Simulation summary

Sn$_{2}$GeSe$_{3}$ (P$\bar{3}$m1) by PBE => enthalpy of formation -0.35 eV/atom
rock-salt PbTe (Fm-3m) by PET-OMat-S (machine-learned potential) => longitudinal sound speed in the polycrystalline material 2.783 km/s, shear sound speed (polycrystalline) 1.501 km/s, Θ$_{D}$ (elastic) 151.8 K [measured: longitudinal speed of sound = 2900 m/s (NaCl type), transverse speed of sound = 1610 m/s (300 K, ultrasonic pulse-echo), Debye temperature = 125 K (cubic, single crystal)]
Ta$_{3}$Mn$_{3}$Sb$_{2}$ (Pmm2) by r2SCAN (remark: doubtful: it includes the strain energy of another functional's geometry) => enthalpy of formation 0.06 eV/atom
cubic PbTiO3 (Pm-3m) by r2SCAN+rVV10 (remark: doubtful) => conduction-band effective mass 0.70 m0
HfMn6Sn6 (P6/mmm), no spin by MS2 (remark: doubtful) => average DOS within approximately ±0.4 eV of the Fermi level 1.210 states/eV per atom
Ga$_{5}$AlN$_{6}$ (R3), -0.8% uniaxial strain parallel to [0001] by GFN1-xTB (tight binding) => strain energy E$_{s}$ 0.458 meV atom⁻¹, σ$_{uniaxial}$ (tensile > 0) -1.446 GPa
Sc5AlN6 (P31m) by SevenNet-l3i5 (machine-learned potential) (remark: without LO-TO splitting) => top zone-centre optical mode 629 1/cm
D019 Ti$_{3}$Ga by PET-OMat-S (machine-learned potential) => average volume per atom 16.4 Å3/atom [measured: volume = 16.54 Å³/atom (diffraction)]
CoZnO$_{2}$ (P3m1), -2% biaxial strain parallel to (0001) by PBEsol (remark: not the ground state) => average Fermi velocity 1.284 10⁵ m/s, spin polarization near E$_{F}$ -51.18 %, largest local magnetic moment (spin contribution) 2.308 μB
PdNi$_{3}$Si$_{4}$ (Amm2) by MACE-MPA-0 (machine-learned potential) (remark: without LO-TO splitting) => top zone-centre optical mode 354 1/cm
Ge5SiN8 (R-3m) by PBEsol => enthalpy of formation -0.31 eV/atom
Mg$_{2}$GeSiO$_{6}$ (R3), -3.6% biaxial strain parallel to (0001) by LDA => theoretical electronic band gap 5.25 eV
body-centered cubic nickel by PBE => average DOS within approximately ±0.2 eV of the Fermi level 1.674 states/eV per atom, average Fermi velocity 2.658 10⁵ m/s, spin polarization near E$_{F}$ -65.47 %, largest local magnetic moment (spin contribution) 0.585 μB, E − E$_{fcc}$ 97.90 meV atom⁻¹ [measured: Ni (Fm-3m): ordered moment = 0.62 μB (for Ni, neutron scattering)]
GaAlAsSb (P3m1) by PET-MAD-S 1.6 (machine-learned potential) (remark: without LO-TO splitting) => top zone-centre optical mode 325 1/cm
NaLaSn$_{2}$S$_{6}$ (P4/mmm) by PBEsol => enthalpy of formation -0.81 eV/atom
Co$_{7}$Cu$_{3}$ (P3m1) by EAM (force field) => polycrystalline shear modulus in the Voigt-Reuss-Hill approximation 63.39 GPa, Young's modulus E in the Hill approximation 167.9 GPa, elastic modulus C$_{11}$ 248.2 GPa, elastic modulus C$_{12}$ 135.6 GPa, elastic modulus C$_{13}$ 90.95 GPa, elastic modulus C$_{33}$ 299.3 GPa
TiTaN2O (Fmmm) by MACE-MPA-0 (machine-learned potential) (remark: without LO-TO splitting) => top zone-centre optical mode 979 1/cm
TiTa (Cmmm), +2.4% uniaxial strain parallel to [100] by PBE (remark: without LO-TO splitting) => top zone-centre optical mode 176 1/cm
In2AlP3 (P-3m1), P3m1 order with 17% unlike pairs by PBE => average volume per atom 19.6 Å3/atom
InGa3O6 (Cm) by PBEsol => conduction-band effective mass 0.22 m0
Rb2BrI (P4/mmm) by PET-MAD-S 1.6+D3(BJ) (machine-learned potential) => bulk modulus B 15 GPa
YGaAl$_{2}$N$_{4}$ (P2/m) by PBEsol => average volume per atom 10.1 Å3/atom
h-magnesium oxide, -0.8% biaxial strain parallel to (11$\bar{2}$0) by PBE => strain energy E$_{s}$ 0.918 meV atom⁻¹, average in-plane stress (σ$_{xx}$ + σ$_{yy}$)/2 (tensile > 0) -1.468 GPa
V3InN4 (Pm-3m) by LDA (remark: not the ground state) => magnetic moment per atom 0.33 μ_B/atom
manganese nickel nitride (Pm$\bar{3}$m) by RPBE (remark: doubtful) => average volume per atom 11.8 Å3/atom [measured: volume = 11.74 Å³/atom (diffraction)]
4H-germanium (P6$_{3}$/mmc), +0.75% biaxial strain parallel to (0001) by GFN1-xTB (tight binding) => softest optical mode frequency at q = 0 (negative if unstable) 41.59 1/cm
Ni$_{3}$CdGe$_{4}$S$_{8}$ (Pm) by r2SCAN (remark: doubtful) => theoretical electronic band gap 0.00 eV
ordered In0.25Ga0.25Al0.5P (No. 6), uniaxial strain ∥ [010]: +1.5%, transverse dimensions constant by HSE06@PBE => theoretical electronic band gap 2.18 eV
In$_{3}$GaO$_{6}$ (R3), +2.4% uniaxial strain parallel to [0001] by PET-MAD-S 1.6 (machine-learned potential) => strain energy E$_{s}$ 4.075 meV atom⁻¹, σ$_{uniaxial}$ (tensile > 0) 4.586 GPa
Mo$_{2}$SeTe$_{3}$, 2D sheet, uniaxial strain ε$_{xx}$ = +1%, x ∥ shortest lattice vector by PET-OMAD-S (machine-learned potential) => strain energy E$_{s}$ 1.076 meV atom⁻¹, uniaxial stress as force per unit width (positive for tension) 0.966 N/m
Ga$_{2}$NSb (P3m1) by PBEsol => mass density 6.151 g/cm³, avg. NN distance r$_{NN}$ 2.154 Å, unit cell dimension a 3.544 Å, length of lattice vector c 6.830 Å, ⟨d$_{NN}$⟩ (N site, 4-fold coordination) 2.061 Å
orthorhombic MgGeN2 (Pna21), -1.5% biaxial strain in the (001) plane by HSE06@PBE => theoretical electronic band gap 4.06 eV [measured: MgGeN2 (Pna21): band gap = 4.28 eV (film, optical transmittance)]